Simulation summary

hexagonal IrNi5 (space group P-62m), at a pressure of 4 GPa by HSEsol (remark: doubtful) → average volume per atom 11 Å3/atom
hexagonal FeN3O3Br (space group P6_3mc), at a pressure of 1 GPa by r2SCAN+D3(BJ) → average volume per atom 16 Å3/atom
triclinic Sr4Ca4Mg3Ag (space group P1), at a pressure of 4 GPa by PET-OMAD-S (machine-learned potential) (remark: doubtful: the cells may differ in a second way, such as a distortion that only some of them made, so their differences needn't come from the stated change) → average volume per atom 31 Å3/atom
tetragonal MgFe2Pd9 (space group I4/mmm) by PET-OMat-S (machine-learned potential) → average volume per atom 15 Å3/atom
orthorhombic MgAg2TeSe4 (space group Imma), +1% equibiaxial strain in (010) by r2SCAN → average volume per atom 23 Å3/atom
orthorhombic vanadium(IV) telluride (space group Pnnm) by PET-OMat-S (machine-learned potential) (remark: not the ground state) → average volume per atom 25 Å3/atom [experimental value: VTe2 (C2/m): volume 24.47 Å³/atom (diffraction)]
monoclinic ordered BaSi0.25Ge0.75 (space group Cm), uniaxial [010] strain of +0.8% by HSE06 → average volume per atom 33 Å3/atom
CoAl2SO8 (space group Cmmm), -1.6% biaxial strain in the (001) plane by PBEsol → average volume per atom 8 Å3/atom
trigonal indium selenobromide (space group P3m1) by PET-OMat-S+D3(BJ) (machine-learned potential) → average volume per atom 28 Å3/atom
monoclinic Co4In3Sn3 (space group P2/c) by r2SCAN → average volume per atom 17 Å3/atom
orthorhombic Mn3FeCo2Ni6 (space group Pmm2), -1% equibiaxial strain in (001) by MEAM (force field) → average volume per atom 11 Å3/atom
hexagonal YPd2Al (space group P6_3/mmc), +2% equibiaxial strain in (0001) by PET-OMAD-S (machine-learned potential) → average volume per atom 19 Å3/atom
IrB2 (space group Pmmn), at 20 GPa by PBEsol → average volume per atom 9 Å3/atom
orthorhombic ordered HfS0.5Se0.5Te (space group Pmm2), at a pressure of 2 GPa by BEEF-vdW → average volume per atom 28 Å3/atom
tetragonal ScPt5Sb (space group P4/mmm) by PBEsol → average volume per atom 17 Å3/atom
orthorhombic Ca3SiO (space group Pnma), -0.5% equibiaxial strain in (010) by r2SCAN → average volume per atom 21 Å3/atom [experimental value: unstrained Ca3SiO (Pnma): volume 20.98 Å³/atom (diffraction)]
triclinic Ge3PO4F3 (space group P1) by SevenNet-l3i5+D3(BJ) (machine-learned potential) (remark: doubtful) → average volume per atom 16 Å3/atom
NbMo3 (space group Immm) by PBEsol → average volume per atom 16 Å3/atom
monoclinic Ag2CdSiSe3Te (space group Cm), at a pressure of 1.5 GPa by MACE-MPA-0 (machine-learned potential) → average volume per atom 27 Å3/atom
cubic Co2FeAl (space group Fm-3m), +1.6% equibiaxial strain in (110) by r2SCAN → average volume per atom 12 Å3/atom
TiMoMn4 (space group F-43m), -1.6% biaxial strain in the (001) plane by PBEsol → average volume per atom 12 Å3/atom
tetragonal Sr3RuFe2O9 (space group P4/mmm) by rMS-RPBEl (remark: doubtful) → average volume per atom 12 Å3/atom
orthorhombic Sr7In3O2 (space group Cmmm), uniaxial [100] strain of +1% by PBEsol → average volume per atom 28 Å3/atom
Co4NiPt4Cu (space group Cm), at 4.5 GPa by MACE-MPA-0 (machine-learned potential) → average volume per atom 13 Å3/atom
hexagonal MoRuAl (space group P-6m2) by r2SCAN+rVV10 → average volume per atom 14 Å3/atom
orthorhombic Co2Pt2Fe (space group Imm2) by PBEsol → average volume per atom 13 Å3/atom
tetragonal Mo2Al3 (space group I4/mmm), +1.2% equibiaxial strain in (001) by PBEsol → average volume per atom 15 Å3/atom
tetragonal Fe5GaIn2 (space group P4/mmm), at a pressure of 5 GPa by PBEsol → average volume per atom 13 Å3/atom
trigonal TiMoCo (space group P3m1) by PBEsol → average volume per atom 14 Å3/atom
tetragonal EuCo4P3 (space group P4/mmm) by MACE-MPA-0 (machine-learned potential) → average volume per atom 14 Å3/atom
orthorhombic Ru3CuAl4 (space group Pmmm) by PBEsol → average volume per atom 13 Å3/atom
SnPtO4 (space group Cmmm), -1.5% biaxial strain in the (100) plane by HSE06 → average volume per atom 11 Å3/atom